{"formula": "GaSb (gallium antimonide)", "sg": "I-4m2", "case": "(100)-oriented surface, film thickness 13.6 Å", "experiment": "GaSb (F-43m): work function = 4 eV (single crystal, (100) face, p-type)", "xc": "PBE", "work function [eV]": 4.17}
{"formula": "trigonal Te", "sg": "P3121", "case": "(0001) surface, 9.9 Å film", "experiment": "Te (hexagonal, P3121): work function = 4.95 eV", "xc": "PBE+D3(BJ)", "work function [eV]": 4.54}
{"formula": "(001) Cr₃Se₄ surface", "sg": "C2/m", "case": "film thickness 16.8 Å", "xc": "PBEsol", "work function [eV]": 4.85}
{"formula": "(010) VMo₂GeSi₅ surface", "sg": "Cm", "case": "film thickness 9.0 Å", "xc": "r2SCAN", "remark": "doubtful", "work function [eV]": 4.20}
{"formula": "(10-10) LaPd₂In surface", "sg": "P6₃/mmc", "case": "film thickness 12.0 Å", "xc": "PBE", "work function [eV]": 3.21}
{"formula": "W2MoSi6", "sg": "C2/m", "case": "(100) surface, 11.8 Å film", "xc": "PBE", "work function [eV]": 4.75}
{"formula": "(110) rock-salt lanthanum phosphide surface", "sg": "Fm-3m", "case": "film thickness 12.7 Å", "xc": "PBE", "work function [eV]": 3.16}
{"formula": "RuCoNi", "sg": "P21/m", "case": "(100) surface, 8.7 Å film", "xc": "r2SCAN+rVV10", "remark": "doubtful", "work function [eV]": 4.74}
{"formula": "(101) MnFe surface", "sg": "P4/mmm", "case": "film thickness 7.9 Å", "xc": "LDA", "remark": "doubtful", "work function [eV]": 5.33}
{"formula": "NbGe₂ (niobium digermanide)", "sg": "I4/mmm", "case": "(001)-oriented surface, film thickness 4.2 Å", "xc": "r2SCAN", "work function [eV]": 4.44}
{"formula": "Ag₂In₅", "case": "(001)-oriented film, parent-cubic {210} orientation, thickness of about 7 Å, with replacement of the outermost indium by gold", "xc": "PBEsol", "work function [eV]": 4.23}
{"formula": "(10-10) FeCo₂Si₆ surface", "sg": "P-3m1", "case": "film thickness 9.8 Å", "xc": "PBE", "remark": "doubtful", "work function [eV]": 4.60}
{"formula": "(010) TaNbW₂Mo₂ surface", "sg": "Amm2", "case": "film thickness 9.0 Å", "xc": "PBE", "work function [eV]": 4.60}
{"formula": "ferrite (iron)", "case": "(001)-oriented surface, film thickness 9.9 Å", "experiment": "work function = 4.68 eV (bcc, single crystal, (001) face)", "xc": "LDA", "work function [eV]": 4.32}
{"formula": "(100) RuCoAl surface", "sg": "I4mm", "case": "film thickness 5.7 Å", "xc": "PBEsol", "work function [eV]": 4.67}
{"formula": "4H-niobium diselenide", "sg": "P-6m2", "case": "nanosheet, 5-layer-thick film", "experiment": "NbSe2 (P63/mmc): work function = 5.9 eV", "xc": "PBE+D3(BJ)", "work function [eV]": 5.59}